Computed values

orthorhombic cobaltous chromate (CoCrO4) (Cmcm, no. 63) was studied in r2SCAN, where its largest local moment equals 2.48 Bohr magnetons, its saturation magnetic polarisation J_s equals 0.00 T and its min(E_non-FM) − E_FM equals -10 meV per magnetic atom. Within r²SCAN+U, Tl2MnVCl6 (R-3) is found to have a largest local moment of 4.49 Bohr magnetons, a saturation magnetic polarisation J_s of 0.37 T and a min(E_non-FM) − E_FM of 2 meV per magnetic atom. monoclinic LaNaNiO6Rh (Cm, no. 8) was studied in r2SCAN, where its volume per atom equals 11.3 Å³/atom. monoclinic AuSe2Y (C2/m, no. 12) was studied in r²SCAN+rVV10, where its volume per atom equals 28.1 Å³/atom. Within r2SCAN, tetragonal AsFSrZn (P4/nmm, no. 129) is found to have a net spin moment of 0.00 Bohr magnetons per atom. cubic magnesium dioxide (compare: mixture) was studied in RPBE against the same mixture, where its E_RPBE(compound) − E_RPBE(competing-phase mixture) equals 171 meV atom⁻¹. orthorhombic EuPdTl2 (Cmcm, no. 63) was studied in PBE, where its formation enthalpy equals -0.44 eV atom⁻¹. Within r2SCAN, cubic AgCs4H3 (Pm-3m, no. 221) is found to have a mass per unit volume of 3.32 g/cc, an energy relative to competing phases of 113 meV atom⁻¹ and a crystal binding energy relative to isolated atoms of 1.66 eV atom⁻¹. triclinic Hf3N2O4Sr (P1, no. 1) was studied in r2SCAN, where its formation enthalpy equals -2.98 eV atom⁻¹. BaAgGe3 (I4mm) was studied in r2SCAN, where its net spin moment equals 0.00 Bohr magnetons per atom. Within r2SCAN, LiSmSe2 (I41/amd) is found to have a volume per atom of 24.6 Å³/atom. monoclinic vanadium(III) oxyfluoride (VOF) (P2_1/c, no. 14) was studied in r²SCAN+rVV10, where its formation enthalpy equals -2.98 eV atom⁻¹. Within r²SCAN+rVV10, PdPt2Te4 (R-3m) is found to have a formation enthalpy of -0.36 eV atom⁻¹. tetragonal AuHf (P4/nmm, no. 129) was studied in r2SCAN, where its net spin moment equals 0.00 Bohr magnetons per atom. Within r²SCAN+rVV10, orthorhombic As2CdRa2 (Pnma, no. 62) is found to have a shear modulus of 19 GPa and an elastic modulus (E) of 48 GPa. Within PBE, monoclinic B2CsF7 (C2, no. 5) is found to have a formation enthalpy of -2.94 eV atom⁻¹. Within r2SCAN, ZrZn (Pm-3m) is found to have an incompressibility of 115 GPa. Within r²SCAN+U, monoclinic KMn2O4 (Pm, no. 6) is found to have a calculated E_g of 0.96 eV. tetragonal CsF4Ti (P4/nmm, no. 129) was studied in r²SCAN+U, where its mass per unit volume equals 4.12 g/cc and its energy relative to competing phases equals -45 meV atom⁻¹. Within r²SCAN+rVV10, monoclinic SiTe6Y3 (P2/m, no. 10) is found to have a formation enthalpy of -1.29 eV atom⁻¹. Within PET-OMat, by classical dynamics at 300 K, Th2PaO6 (P-3m1) (temperature: 2400) is found to have a linear thermal expansion coefficient at room temperature from molecular dynamics with a universal interatomic potential of 11.2 10⁻⁶/K. Within PBE, orthorhombic B2CeIrPt (Fdd2, no. 43) is found to have a net spin moment of 0.15 Bohr magnetons per atom. Within r²SCAN+rVV10, CoVO2(OH)2 (P21) is found to have a mass per unit volume of 4.53 g/cc and a crystal binding energy relative to isolated atoms of 4.96 eV atom⁻¹. Within r2SCAN, hexagonal C3Ta2Ti (P6_3/mmc, no. 194) is found to have an incompressibility of 300 GPa. monoclinic KO5ScV3 (P2/m, no. 10) was studied in r²SCAN+U, where its mass per unit volume equals 4.60 g/cc and its energy relative to competing phases equals 28 meV atom⁻¹. Within r2SCAN, Ba2PbWO6 (I4/m) is found to have a net spin moment of 0.00 Bohr magnetons per atom. trigonal Au3CsS2 (P-3m1, no. 164) was studied in HSEsol, where its net spin moment equals 0.00 Bohr magnetons per atom. orthorhombic FeITe (Pmn2_1, no. 31) was studied in r²SCAN+rVV10, where its volume per atom equals 33.5 Å³/atom. Within DD-r²SCANH with spin-orbit coupling, Rh2O3 (Pbcn) is found to have a minimum direct energy gap less the fundamental gap with the dielectric-dependent hybrid DD-r²SCANH of 0.00 eV. trigonal As2Cu2Th (P-3m1, no. 164) was studied in r2SCAN, where its net spin moment equals 0.00 Bohr magnetons per atom. Experiment gives HfO2 (P21/c) a volume of 11.53 Å³/atom (diffraction). baddeleyite-type hafnium dioxide was studied in PBEsol, where its volume per atom equals 11.4 Å³/atom. tetragonal CuLi3MnP2 (P4/nmm, no. 129) was studied in r2SCAN, where its net spin moment equals 0.00 Bohr magnetons per atom.